First-principles data

HSE06 predicts that HfAl2BaO6 [R32] has a computed direct gap E_g,dir of 4.611 eV. vdW-DF-C09 predicts that alpha-LiSiNO has a computed direct gap E_g,dir of 5.586 eV. HSE06@PBE predicts that Ga5Al3N8 [Pmm2] has a computed direct gap E_g,dir of 2.691 eV. mBJ predicts that NbScCa2O6 [P4/mmm] (in the Sr2ScNbO6 lattice) has a computed direct gap E_g,dir of 2.410 eV. WC gives Sn3Si2 [Cm] (remark: doubtful: the gap is so narrow that the bands may be crossed or inverted) a computed direct gap E_g,dir of 0.051 eV. r²SCAN+D3(BJ) predicts that GaInSeTe [R3m] has a computed direct gap E_g,dir of 0.234 eV. HSE06@PBE gives Na2TaNbO6 [R-3] (-1% uniaxial strain along [0001]) a computed direct gap E_g,dir of 4.127 eV. PBEsol gives Pb2Pd2TaSc [R3m] a computed direct gap E_g,dir of 1.002 eV. HSE06@PBE gives ZnCdMgO3 [P3m1] a computed direct gap E_g,dir of 2.724 eV. HSE06@PBE predicts that an isolated sheet of CdGeBr6 has a computed direct gap E_g,dir of 2.631 eV. HSE06@PBE gives Ga3InN4 [Pm] a computed direct gap E_g,dir of 1.933 eV. In experiments on In0.25Ga0.75N (alloy, wurtzite, P63mc), the band gap is 2.71 eV (film, spectroscopic ellipsometry). LDA gives Ba8NBi4F [C2/m] ([001] axis strained by +1%, remaining dimensions unchanged) a computed direct gap E_g,dir of 0.241 eV. HSE06 predicts that an isolated sheet of ZrHfSe4 has a computed direct gap E_g,dir of 1.029 eV. PBE+SOC predicts that Li2AsPS6 [Cm] (+2% biaxial strain in the (100) plane) has a computed direct gap E_g,dir of 1.818 eV. GFN1-xTB (tight binding) gives CuAgCl2 [R-3m] (at 16 GPa) a computed direct gap E_g,dir of 0.816 eV. HSE06 predicts that NbLiO3 [P2_1/c] (uniaxial strain ε = -1.5% along [100]) has a computed direct gap E_g,dir of 4.952 eV. In experiments on unstrained NbLiO3 (R3c), the smallest direct gap is 4.12 eV (optical absorption). HSE06@PBE gives Hg3PbSe2Te2 [Pm] a computed direct gap E_g,dir of 0.808 eV. r2SCAN predicts that hexagonal La2O3 [P-3m1] has a computed direct gap E_g,dir of 4.351 eV. In the lab, La2O3 (C-form, Ia-3) shows an optical gap of 5.6 eV (film, onset of strong absorption, UV absorption edge). r2SCAN gives rutile MgF2 [P42/mnm] a computed direct gap E_g,dir of 8.070 eV. As measured, MgF2 (P42/mnm) has a band gap of 12.0 eV. rSCAN predicts that rocksalt BaTe [Fm-3m] has a computed direct gap E_g,dir of 2.300 eV. PBE0 gives SnSi3C4 [Pmm2] a computed direct gap E_g,dir of 2.795 eV. HSE06 predicts that ZnGeN2 [R3m] has a computed direct gap E_g,dir of 0.507 eV. When ZnGeN2 (Pna21) is measured, the band gap is 3.4 eV (direct). PW91 gives Mg2CdZnO4 [P4mm] (+0.8% uniaxial strain along [110]) a computed direct gap E_g,dir of 2.195 eV. TASK gives Ge2Sb2Se2Te3 [Cm] (remark: doubtful: the gap is so narrow that the bands may be crossed or inverted) a computed direct gap E_g,dir of 0.222 eV. mBJ gives GeSi4C5 [I-4] (uniaxial strain ε = -3% along [110]) a computed direct gap E_g,dir of 2.596 eV. HSE06 predicts that an isolated sheet of GeSb2Se2Te2 (uniaxial strain ε_xx = +2.25%, x ∥ shortest lattice vector) (remark: doubtful: the step to a band edge, which was taken from another method's bands, may not hold here) has a computed direct gap E_g,dir of 1.070 eV. PBE gives an isolated sheet of MoWS4 (uniaxial strain ε_xx = -1.5%, x ∥ shortest lattice vector) a computed direct gap E_g,dir of 1.763 eV. PBE0@PBE gives realgar (AsS) [P21/c] a computed direct gap E_g,dir of 3.170 eV. r2SCAN gives AlGaSb2 [P3m1] a computed direct gap E_g,dir of 0.485 eV. HSE06 gives In2AlP2As [P3m1] a computed direct gap E_g,dir of 1.389 eV. LDA gives ZrHfPb2O6 [P4/mmm] (at 5 GPa) a computed direct gap E_g,dir of 2.342 eV. HSE06@PBE gives GaAlNP [Cm] (-3% biaxial strain in the (010) plane) a computed direct gap E_g,dir of 1.219 eV.